Simulation summary

Task: estimate the GGA-PBEsol result for SnMgSe2 (R-3m) (P = 2 GPa).
Answer: wavenumber of the lowest-lying optical phonon at the Brillouin zone centre (negative if imaginary) 61.69 cm^-1

Task: estimate the r²SCAN result for Ca2BiNbO6 (C2/m).
Answer: hole effective mass m_h* harmonically averaged over directions 0.535 m_0

Experimentally, CaWO4 (I41/a) has a refractive index of 1.918 (scheelite, at 589 nm).
Q: What does HSE06+BSE give for scheelite calcium tungsten oxide?
A: The binding energy of the first direct exciton is 1.420 eV, the lowest bright exciton energy is 4.596 eV and the refractive index at 589 nm including excitonic effects is 2.049.

In the lab, InCuSr2O3S (P4/nmm) shows a band gap of 2.29 eV (powder, diffuse reflectance).
Task: estimate the GW (G0W0 from r2SCAN) result for InCuSr2O3S (P4/nmm).
Answer: theoretical electronic band gap 1.75 eV

In the lab, BaTe (Fm-3m) shows a volume of 42.62 Å³/atom (diffraction).
Task: estimate the vdW-DF3-opt2 result for CsCl-type barium telluride.
Answer: cell volume per atom 37.0 Å³ per atom

As measured, unstrained CdSe (hexagonal, point group 6mm, P63mc) has a thermal conductivity of 6.2 W/(m K) (single crystal, in the basal plane, 293 K).
Q: What does GGA-PBEsol give for wurtzite cadmium selenide (P63mc) (+1.12% shear deformation between [1-100] and [0001]) (remark: doubtful)?
A: The lattice thermal conductivity perpendicular to the c axis at 300 K is 7.020 W/(m K).

Q: What does BEEF-vdW give for VY4P2Se (P2/m)?
A: The cell volume per atom is 24.2 Å³ per atom.

Q: What does GGA-PBEsol give for ordered GaP0.8Sb0.2 (I-4m2)?
A: The elastic stiffness constant C13 is 54.04 GPa, the elastic stiffness constant C33 is 120.0 GPa, the elastic stiffness constant C44 is 56.70 GPa, the Poisson's ratio (Hill) is 0.247, the empirically estimated Vickers hardness is 7.010 GPa and the longitudinal sound speed in the polycrystalline material is 5.501 km/s.

Q: What does r²SCAN give for SnTaSe2 (P-6m2) (under uniaxial strain of -2.25% in the [1-100] direction, other dimensions fixed)?
A: The density of states N(E) averaged over approximately E_F ± 0.2 eV is 0.377 states/eV per atom, the average electron speed at the Fermi level is 5.531 10⁵ m/s, the E_strain is 5.200 meV per atom and the uniaxial tensile stress (negative in compression) is -3.304 GPa.

Experimentally, unstrained CeO2 (Fm-3m) has a band gap of 3.2 eV (approximate value).
Task: estimate the HSE result for ceria (cerium(IV) oxide) (under biaxial strain of +1.5% in the (111) plane, other dimensions fixed).
Answer: theoretical electronic band gap 3.48 eV

Q: What does GGA-PBEsol give for CaTi2Pt2 (I4/mmm) (on the lattice of CaZr2Pt2)?
A: The density of states N(E) averaged over approximately E_F ± 0.2 eV is 0.690 states/eV per atom.

Task: estimate the r²SCAN result for ordered InAs0.6Sb0.4 (Imm2).
Answer: average nearest-neighbor distance 2.680 Å, lattice parameter along the a axis 4.450 Å, lattice parameter b 22.27 Å, c-axis length 6.268 Å and avg. NN distance at the In site (4 neighbors) 2.725 Å

Q: What does PBEsol+DMFT give for Co7Ir (Fm-3m)?
A: The theoretical electronic band gap is 0.00 eV.

When TiO2 (TiO2(B)) is measured, the band gap is 3.0 eV (n-type).
Task: estimate the HSE result for titania (Pmn21) (with the lattice vectors of HfO2).
Answer: theoretical electronic band gap 3.27 eV

Q: What does vdW-DF3-opt1 give for ordered Ba2SnSe0.5S3.5 (P1)?
A: The formation energy is -1.57 eV atom⁻¹.

Q: What does HSE give for SnGaTi4 (P-6m2) (-1.5% biaxial strain parallel to (11-20))?
A: The cell volume per atom is 16.7 Å³ per atom.

Q: What does r²SCAN give for PbSnTe2 (R-3m)?
A: The formation energy is -0.38 eV atom⁻¹.

Q: What does PET-MAD-S 1.6 (machine-learned potential) give for Pt3YP (P4mm) (under biaxial strain of -3% in the (001) plane, other dimensions fixed)?
A: The wavenumber of the lowest-lying optical phonon at the Brillouin zone centre (negative if imaginary) is 86.56 cm^-1.

Task: estimate the GGA-PBEsol result for Al2Be2Si2P5N (P1) (under uniaxial strain of -3.6% in the [100] direction, other dimensions fixed).
Answer: E_strain 12.95 meV per atom and uniaxial tensile stress (negative in compression) -7.447 GPa

As measured, TiSe2 (P-3m1) has a volume of 21.80 Å³/atom (diffraction).
Q: What does LDA give for 1T-TiSe2 (P-3m1)?
A: The cell volume per atom is 19.8 Å³ per atom.

Q: What does r2SCANh give for ordered Mg0.5Hg0.5GeAs2 (I-4) (+2.4% strain applied along the [001] axis)?
A: The theoretical minimum direct energy gap is 0.811 eV, the E_strain is 2.258 meV per atom and the uniaxial tensile stress (negative in compression) is 1.252 GPa.

Task: estimate the r²SCAN result for In3Ga4P4As3 (R3m).
Answer: cell volume per atom 23.7 Å³ per atom

Q: What does rVV10 give for CdGe2Br6 (C2/m)?
A: The wavenumber of the lowest-lying optical phonon at the Brillouin zone centre (negative if imaginary) is 35.61 cm^-1.

Task: estimate the LDA result for PtCa6O8 (Fm-3m).
Answer: theoretical electronic band gap 1.76 eV